{"formula": "barium hexafluoridoplatinate(IV)", "sg": "No. 148", "xc": "DFT-PBEsol", "mean electron effective mass [electron masses]": 2.60}
{"formula": "ZrHf2Se3Te3", "sg": "No. 8", "case": "-2% uniaxial strain along [010]", "xc": "vdW-DF2", "calculated band gap [eV]": 0.00}
{"formula": "PbSiCSn", "sg": "P3m1", "case": "at 2 GPa", "xc": "rev-vdW-DF2", "change in volume [%]": -2.681}
{"formula": "hcp Co", "sg": "P63/mmc", "case": "+1.2% biaxial strain in the (0001) plane", "xc": "MEAM (force field)", "volume [Å³ per atom]": 11.2, "experiment": "unstrained Co (P63/mmc): volume 11.07 Å³/atom (diffraction)"}
{"formula": "aluminum orthophosphate", "sg": "No. 82", "case": "-0.75% biaxial strain in the (001) plane", "xc": "DFT (LDA)", "remark": "without LO-TO splitting", "highest zone-center phonon frequency [cm⁻¹]": 1088}
{"formula": "Zn2CuMgO4", "sg": "No. 156", "xc": "WC", "remark": "doubtful: it includes the strain energy of another functional's geometry", "formation energy [eV per atom]": -1.52}
{"formula": "Cu3Al4", "sg": "C2/m", "xc": "DFT-PBEsol", "formation energy [eV per atom]": -0.10}
{"formula": "cubic SrTiO3", "sg": "Pm-3m", "xc": "DFT-HSE06", "calculated smallest direct gap [eV]": 3.699, "experiment": "smallest direct gap 3.85 eV (spectroscopic ellipsometry at room temperature)"}
{"formula": "SiC", "sg": "P63/mmc", "xc": "DFT (LDA)", "volume [Å³ per atom]": 14.1, "experiment": "SiC (27-layer polytype, R3m): volume 10.34 Å³/atom (diffraction)"}
{"formula": "calcium disilicide", "sg": "No. 213", "xc": "PET-OMat-S (machine-learned potential)", "lowest optical phonon at the zone centre (negative if imaginary) [cm⁻¹]": 70.16}
{"formula": "Sn2Au3Pd3", "sg": "No. 166", "xc": "DFT-PBEsol", "density [g/cm³]": 13.89, "mean distance to the nearest neighbour [Å]": 2.736, "lattice constant a [Å]": 4.528, "lattice constant c [Å]": 23.18, "mean distance from the Pd site to its first shell of neighbours [Å]": 2.830}
{"formula": "Ba2PbZrO6", "sg": "P4/mmm", "xc": "r2SCAN+rVV10", "remark": "doubtful: it includes the strain energy of another functional's geometry", "formation energy [eV per atom]": -2.89}
{"formula": "Hf2CaBaO6", "sg": "No. 99", "xc": "DFT-HSE06", "calculated smallest direct gap [eV]": 5.356}
{"formula": "Cr2CaBaO6", "sg": "No. 123", "xc": "DFT-PBE", "remark": "not the ground state", "net magnetic moment [μB per atom]": 0.40}
{"formula": "WC", "sg": "P63mc", "case": "on the lattice of WN", "xc": "DFT-PBEsol", "elastic constant C44 [GPa]": -17.22}
{"formula": "SnZrWSe6", "sg": "P3m1", "xc": "DFT-PBE", "remark": "doubtful: it includes the strain energy of another functional's geometry", "formation energy [eV per atom]": -0.57}
{"formula": "BiPb2ScO6", "sg": "No. 123", "xc": "LAK", "remark": "doubtful", "hole mass (harmonic mean over directions) [m_e]": 0.573}
{"formula": "PdTiSi2", "sg": "No. 26", "xc": "DFT-PBEsol", "volume [Å³ per atom]": 14.5}
{"formula": "Zn2CdMgO4", "sg": "No. 156", "case": "+0.75% uniaxial strain along [11-20]", "xc": "DFT-PBEsol", "mean electron effective mass [electron masses]": 0.14}
{"formula": "Mg3Si2GeSb6", "sg": "P31m", "xc": "DFT-PBEsol", "density of states within about 0.4 eV of the Fermi level [states/eV per atom]": 0.430}
{"formula": "SnTa2CGe2", "sg": "P3m1", "xc": "rev-vdW-DF2", "density of states within about 0.2 eV of the Fermi level [states/eV per atom]": 0.534}
{"formula": "orthorhombic tridymite (silicon(IV) oxide)", "sg": "No. 20", "case": "+1.5% uniaxial strain along [010]", "xc": "Tersoff (force field)", "volume [Å³ per atom]": 15.7, "experiment": "unstrained SiO2 (C2221): volume 15.08 Å³/atom (diffraction)"}
{"formula": "Sn2CuAuAg4", "sg": "No. 38", "xc": "DFT (LDA)", "density of states within about 0.2 eV of the Fermi level [states/eV per atom]": 0.257}
{"formula": "Pb3Si5", "sg": "No. 21", "xc": "DFT (LDA)", "density of states within about 0.2 eV of the Fermi level [states/eV per atom]": 0.414}